Calculated properties

crystal & space group & system & method & remark & result & experiment \\
\hline
CoVRhSe4 & Cm, no. 8 & - & PET-OMat-S (machine-learned potential) & - & softest optical mode frequency at q = 0 (negative if unstable) 97.36 1/cm & - \\
TiAuB & P-3m1, no. 164 & - & MACE-MPA-0 (machine-learned potential) & - & compression modulus 79 GPa & - \\
Mn3Co2PtNi2 & Fmm2, no. 42 & (001)-plane biaxial strain: -2.4% & DFT (r2SCAN) & doubtful: it relaxed to a cell whose proportions differ from the given one's by over 8% & volume 12.2 Å³ per atom & - \\
beta-cristobalite silicon(IV) oxide & I-42d, no. 122 & shear strain of +2.25% between the [100] and [001] directions & DFT (r2SCAN) & - & conduction-band effective mass 0.55 m_e & SiO2 (amorphous): electron mass 0.5 m_e (film, tunnelling effective mass, thermally grown thin oxide, Fowler-Nordheim tunnelling) \\
Au6In5Bi & R32 & +1.5% uniaxial strain along [1-100] & OFR2 & - & calculated band-gap energy 0.00 eV & - \\
SnPbGe4Si10 & Amm2, no. 38 & (010)-plane biaxial strain: -0.75% & DFT-PBEsol & doubtful: the gap is so narrow that the bands may be inverted & hole eff. mass (directional harmonic avg.) 0.158 m_e & - \\
NbZn2In & P4/mmm, no. 123 & - & PET-MAD-S 1.6 (machine-learned potential) & - & Voigt–Reuss–Hill shear modulus 57.02 GPa; aggregate Young's modulus Y (VRH) 145.6 GPa; C11 155.3 GPa; C12 89.52 GPa; C13 83.92 GPa; C33 153.7 GPa & - \\
Cu4AlGa3O8 & P1, no. 1 & - & DFT (r2SCAN) & doubtful & hole eff. mass (directional harmonic avg.) 5.115 m_e & - \\
Ni2Cu3 & Immm, no. 71 & - & DFT-PBEsol & - & magnetization M 0.02 μB per atom & - \\
Fe2Cr3O8 & R3m, no. 160 & - & DFT-PBEsol & - & average DOS within approximately ±0.4 eV of the Fermi level 0.744 states/eV per atom; near-E_F spin polarization 23.69 %; maximum site-projected spin moment 3.606 Bohr magnetons & - \\
ramsdellite titanium(IV) oxide & - & - & hybrid DFT (HSE06) & - & calculated direct band gap 4.270 eV & TiO2 (anatase, I41/amd): smallest direct gap 3.5 eV \\
MnAs2O6 & P-31m, no. 162 & - & DFT (r2SCAN) & - & volume 10.5 Å³ per atom & - \\
Ag5Al4 & I4/mmm & - & PET-MAD-S 1.6 (machine-learned potential) & - & formation energy per atom -0.01 eV per atom & - \\
RhPt5 & P4/mmm, no. 123 & (001)-plane biaxial strain: +3% & AM05 & - & average DOS within approximately ±0.2 eV of the Fermi level 1.870 states/eV per atom & - \\
In2Al3AsSb4 & R3m, no. 160 & - & HISS+SOC & - & calculated direct band gap 0.503 eV & - \\
MnAu9Cu2 & P4/mmm, no. 123 & pressurized to 10 GPa & DFT (r2SCAN) & - & unit-cell parameter a 3.996 angstrom; unit-cell parameter c 11.69 angstrom; density ρ 17.40 g/cm3; average nearest-neighbor distance ⟨d_NN⟩ 2.780 angstrom; shortest Cu–neighbor distance in the first coordination shell 2.764 angstrom; longest Cu–X distance (X = first-shell neighbor) 2.826 angstrom & - \\
La2AgSb2O & C2/m, no. 12 & - & DFT-PBEsol & - & average DOS within approximately ±0.4 eV of the Fermi level 0.174 states/eV per atom & - \\
RaSnCl6 & R-3 & - & DFT-PBEsol & - & formation energy per atom -1.58 eV per atom & - \\
C6H12Cl2HgN4Te3 & P-1 & - & DD-r2SCANH & - & calculated band-gap energy 3.56 eV & - \\
Co6BGa2 & P-62m, no. 189 & NM calculation & DFT-PBEsol & - & average DOS within approximately ±0.2 eV of the Fermi level 1.802 states/eV per atom; relative energy (reference: run with ferromagnetic initial moments) 66.38 meV per Co atom & - \\
Sc3CuO & Cmcm, no. 63 & +2% [100] uniaxial strain & LDA (VWN) & - & average DOS within approximately ±0.2 eV of the Fermi level 0.908 states/eV per atom & - \\
CaMgPH & R-3m, no. 166 & (0001)-plane biaxial strain: +1% & hybrid DFT (HSE06) & - & calculated direct band gap 3.151 eV; hole eff. mass (directional harmonic avg.) 0.423 m_e; elastic strain energy 1.378 meV atom⁻¹; average in-plane stress (σ_xx + σ_yy)/2 (tensile > 0) 1.288 GPa & - \\
RuInF6 & R-3m & - & DFT (r2SCAN) & not the ground state & maximum site-projected spin moment 1.781 Bohr magnetons & - \\
InAlO3 & R3c & -0.5% biaxial strain in the (0001) plane & SCAN+rVV10 & - & conduction-band effective mass 0.32 m_e & - \\
Mn5CuGe2 & Amm2, no. 38 & -2% [010] uniaxial strain & DFT-PBEsol & - & magnetization M 1.03 μB per atom & - \\
Rb2SiAsP & Ima2 & on the lattice of K2SiAsP & PBEsol+D3 & - & calculated band-gap energy 1.02 eV & - \\
Ag2BaNb2O7 & I4/mmm, no. 139 & - & DFT (LDA) & - & volume 13.7 Å³ per atom & - \\
U2Hf & P6/mmm, no. 191 & - & PET-OMat-S (machine-learned potential) & - & C44 92.99 GPa; ν_H 0.182; longitudinal wave velocity of the polycrystalline aggregate 3.392 km s⁻¹; polycrystalline transverse sound velocity 2.115 km s⁻¹; θ_D from elastic constants 252.6 K & - \\
TaW3C2N2 & Cm & +1.6% uniaxial strain along [001], other dimensions held & DFT (r2SCAN) & - & average DOS within approximately ±0.2 eV of the Fermi level 0.222 states/eV per atom; elastic strain energy 5.961 meV atom⁻¹; applied uniaxial stress (σ > 0 for tension) 11.31 GPa & - \\
Co6PtGe4 & P3m1, no. 156 & (0001)-plane biaxial strain: +1.5% & DFT-PBEsol & - & unit-cell parameter a 4.008 angstrom; unit-cell parameter c 10.21 angstrom; density ρ 9.807 g/cm3; average nearest-neighbor distance ⟨d_NN⟩ 2.353 angstrom; shortest Co–neighbor distance in the first coordination shell 2.309 angstrom; longest Co–X distance (X = first-shell neighbor) 2.868 angstrom & - \\
W2Mo2Se3Te5 & Cm & - & evGW0@r2SCAN & - & calculated direct band gap 1.503 eV & - \\
BiOF (bismuthyl fluoride) & R-3m, no. 166 & - & AM05 & - & calculated direct band gap 3.201 eV & BiOF (P4/nmm): band gap 3.93 eV (powder, diffuse reflectance) \\